First-principles data

TiCu (R-3m, rhombohedral) by GGA-PBE → formation energy 0.1 eV/atom [measured: TiCu (P4/nmm): formation enthalpy -22.2 kJ/mol (powder, calorimetry)]
NbSi5C6 (P3m1, trigonal), ε_biax = -1.6% in the (0001) plane by PET-OMat-S (machine-learned potential) → energy relative to the unstrained cell 9.535 meV/atom, mean in-plane stress, positive in tension -8.748 GPa
WS3 (Pm-3m, cubic), ε_biax = -1.2% in the (111) plane by GGA-PBEsol (remark: doubtful) → energy relative to the unstrained cell 2.644 meV/atom
Ru5GeSi2 (P2/m), -1% biaxial strain in the (100) plane by GGA-PBEsol (remark: doubtful: the average over energy may be far from the value at the Fermi level itself, and can even change the other way) → density of states within about 0.4 eV of the Fermi level 0.757 states/eV per atom
CuPt-ordered InGaSb2 (R3m), at 2 GPa by PET-OMAD-S+D3(BJ) (machine-learned potential) → lowest optical phonon at the zone centre (negative if imaginary) 28.25 cm⁻¹
Sb2O5 (P21/c) by r²SCAN → calculated band gap 1.0 eV [measured: Sb2O5 (phase not stated): band gap 3.0 eV (anodic passive film on the metal)]
HfSnSe2Te2 (Pm, monoclinic), ε_biax = +2.4% in the (100) plane by r2SCAN+D3(BJ) → density of states within about 0.2 eV of the Fermi level 0.280 states/eV per atom, mean in-plane stress, positive in tension 2.088 GPa
Ga3AlSb2As2 (Cm) by AM05 (remark: doubtful: it includes the strain energy of another functional's geometry) → formation energy -0.2 eV/atom
Tl5Ga3 (C2/m, monoclinic) by GGA-PBEsol → volume 25 Å³/atom
YInSc4Al2N8 (Cm) by GGA-PBE → hole mass (harmonic mean over directions) 2.515 m_e
ordered In0.5Ga0.25Al0.25P (P1, triclinic), Cm-type order, 54% pairs of dissimilar atoms by GGA-PBEsol → volume 23 Å³/atom
ordered Ga0.5Al0.5N (Cm, monoclinic) by PET-MAD-S 1.6 (machine-learned potential) → volume 11 Å³/atom
monoclinic InSe by PET-OMat-S+D3(BJ) (machine-learned potential) → volume 25 Å³/atom
Mo4InS8 (F-43m) by GGA-PBEsol → largest spin moment on one atom 0.137 μB
cubic perovskite KPbBr3 by SCAN → formation energy -1.4 eV/atom
In2GaAlSe6, sheet, +1.5% biaxial strain in its plane by revPBE+D3(BJ) → electron effective mass 0.33 m_e
Rb4MgFe3F12 (C222, orthorhombic) by PBE+U → volume 15 Å³/atom
NbReS2Se2 (P3m1) by GGA-PBEsol → density of states within about 0.2 eV of the Fermi level 0.780 states/eV per atom
InB5N6 (P-62m, hexagonal), pressure: 2 GPa by r2SCAN+D3(BJ) → volume 10 Å³/atom
cubic perovskite BaSnO3 by r²SCAN → electron effective mass 0.19 m_e [measured: BaSnO3 (cubic perovskite, Pm-3m): electron mass 0.19 m_e (doped, film, 300 K, FTIR free carrier absorption with Hall carrier concentration)]
ordered TiS0.5Se0.75Te0.75 (P3m1, trigonal), using the Mo4S2Se3Te3 cell parameters by PBE+D3(BJ) → elastic constant C11 56.90 GPa, elastic constant C12 93.65 GPa, elastic constant C13 20.42 GPa, elastic constant C33 76.62 GPa, elastic constant C44 8.11 GPa
CoNiCu (P3m1), -1% uniaxial strain along [1-100] by PET-OMat-S (machine-learned potential) → energy relative to the unstrained cell 0.741 meV/atom, uniaxial stress, positive in tension -2.131 GPa
YLuO3 (P-3m1, trigonal), ε_biax = +1% in the (0001) plane by PET-MAD-S 1.6 (machine-learned potential) → energy relative to the unstrained cell 2.561 meV/atom, mean in-plane stress, positive in tension 3.051 GPa
Ta6AlSnC4 (P-6m2, hexagonal) by r²SCAN → formation energy -0.6 eV/atom
tetragonal PbTiO3 (P4mm, tetragonal), ε_biax = -1% in the (001) plane by GW (G0W0 from PBE) → calculated band gap 3.6 eV
VMoS2Se2 (P-6m2, hexagonal), pressure: 3 GPa by PBE+D3(BJ) → calculated band gap 0.0 eV
zinc blende CdS (F-43m, cubic), (111)-plane biaxial strain: +1.5%, cell clamped out of plane by PET-MAD-S 1.6+D3(BJ) (machine-learned potential) → energy relative to the unstrained cell 4.980 meV/atom, mean in-plane stress, positive in tension 2.027 GPa
KGaGeO4 (P6_3, hexagonal) by WC → calculated smallest direct gap 3.331 eV
La2Ru2I (P63/mmc) by r2SCAN+rVV10 → density of states within about 0.2 eV of the Fermi level 0.959 states/eV per atom
Sc2InGaO6 (R3), R3 order with 46% unlike pairs by GGA-PBE → volume 12 Å³/atom
ordered Ge1.5Si1.5N4 (C2, monoclinic), -1.5% uniaxial strain parallel to [001] by GGA-PBEsol (remark: doubtful) → hole mass (harmonic mean over directions) 1.337 m_e
WMoS4, sheet, -1% uniaxial strain along a shortest lattice vector by GFN1-xTB (tight binding) → energy relative to the unstrained cell 0.935 meV/atom, uniaxial stress, positive in tension -1.012 N/m